{"formula": "MgAg2SiS4", "sg": "I-4", "xc": "DFT (PBEsol)", "orientationally averaged effective hole mass (harmonic average) [m_0]": 1.096, "Hill-averaged shear modulus G_H [GPa]": 17.77, "Young's modulus (Voigt–Reuss–Hill average) [GPa]": 49.00, "elastic stiffness constant C11 [GPa]": 83.28, "elastic stiffness constant C12 [GPa]": 59.39}
{"formula": "In2Ga2As3Sb", "sg": "P3m1", "xc": "DFT (PBEsol)", "remark": "without LO-TO splitting", "highest phonon wavenumber at q = 0 (without LO–TO splitting) [cm^-1]": 245}
{"formula": "zinc-blende CdS", "sg": "F-43m", "case": "-0.5% biaxial strain in the (110) plane", "xc": "r2SCAN meta-GGA", "volume [A^3/atom]": 25.3, "experiment": "unstrained CdS (F-43m): volume 24.81 Å³/atom (diffraction)"}
{"formula": "CaMgZn2In", "sg": "I-4m2", "xc": "r2SCAN meta-GGA", "crystallographic density D_x [g cm⁻³]": 4.660, "mean nearest-neighbour (NN) spacing [angstrom]": 2.733, "unit-cell edge length a [angstrom]": 4.374, "lattice constant c [angstrom]": 11.55, "mean bond length between the In site and its 4 nearest neighbours [angstrom]": 2.757}
{"formula": "PdCuSbO", "sg": "P4/nmm", "xc": "MACE-MPA-0 (machine-learned potential)", "bulk modulus [GPa]": 60}
{"formula": "Y2ZrP3", "sg": "I4/mmm", "xc": "r2SCAN meta-GGA", "bulk modulus [GPa]": 105}
{"formula": "Sn3Cu2In", "sg": "P-6m2", "xc": "DFT-LDA", "formation energy per atom [eV per atom]": 0.14}
{"formula": "AcScSO6", "sg": "P312", "xc": "SevenNet-0+D3(BJ) (machine-learned potential)", "bulk modulus [GPa]": 120}
{"formula": "ZrTi3Pb2O4", "sg": "Amm2", "xc": "r2SCAN+rVV10", "magnetization M [Bohr magnetons per atom]": 0.26}
{"formula": "SrZnO2", "sg": "Cmcm", "xc": "DFT (PBEsol)", "remark": "without LO-TO splitting", "highest phonon wavenumber at q = 0 (without LO–TO splitting) [cm^-1]": 639}
{"formula": "NbRuSi", "sg": "P4/nmm", "case": "on the lattice of NbCoSi", "xc": "HSE06 hybrid DFT", "density of states within about 0.2 eV of the Fermi energy [states/eV per atom]": 0.505}
{"formula": "GaAlS2Se", "sg": "Cm", "case": "+2.4% uniaxial strain along [010], other dimensions held", "xc": "DD-PBE0", "calculated band gap [eV]": 3.04}
{"formula": "NaAlAsH", "sg": "P63mc", "xc": "r2SCAN+D3(BJ)", "formation energy per atom [eV per atom]": -0.55}
{"formula": "In2SnF4", "sg": "I4/mmm", "xc": "HSEsol+SOC", "calculated band gap [eV]": 1.54}
{"formula": "KGeO6I", "sg": "P312", "case": "+2.4% uniaxial strain along [1-100]", "xc": "OFR2", "volume [A^3/atom]": 14.8}
{"formula": "W2Mo2SiGe7", "sg": "I4mm", "xc": "DFT (PBEsol)", "density of states within about 0.4 eV of the Fermi energy [states/eV per atom]": 0.245, "Hill-averaged shear modulus G_H [GPa]": 151.4, "Young's modulus (Voigt–Reuss–Hill average) [GPa]": 358.9, "Γ-point frequency of the computational cell's topmost phonon branch [cm^-1]": 341.5, "formation energy referenced to the P4/mmm phases of WMoGe4 and WMoSi4 [meV/atom]": 11.74, "Poisson's ratio (Voigt–Reuss–Hill average)": 0.186}
{"formula": "CdTi2C", "sg": "R3m", "xc": "DFT-LDA", "volume [A^3/atom]": 14.1}
{"formula": "Ti2PtSi2", "sg": "P4/mbm", "xc": "PET-OMat-S (machine-learned potential)", "bulk modulus [GPa]": 162}
{"formula": "ZrIr2", "sg": "Cmmm", "xc": "HISS", "density of states within about 0.2 eV of the Fermi energy [states/eV per atom]": 0.426}
{"formula": "RbKBr2F2", "sg": "Cmcm", "case": "+1.5% biaxial strain in the (100) plane", "xc": "HISS", "calculated band gap [eV]": 3.98}
{"formula": "TaRhNi4", "sg": "F-43m", "xc": "HSE06 hybrid DFT", "volume [A^3/atom]": 11.8}
{"formula": "SnSi4", "sg": "R-3m", "xc": "r2SCAN meta-GGA", "remark": "without LO-TO splitting", "highest phonon wavenumber at q = 0 (without LO–TO splitting) [cm^-1]": 497}
{"formula": "NbV2MoB4", "sg": "Amm2", "xc": "PET-MAD-S 1.6 (machine-learned potential)", "formation energy per atom [eV per atom]": -0.78}
{"formula": "Sr2CN2ClBr", "sg": "Cm", "xc": "optB88-vdW", "lowest zone-center optical phonon frequency (negative if imaginary) [cm^-1]": 80.34}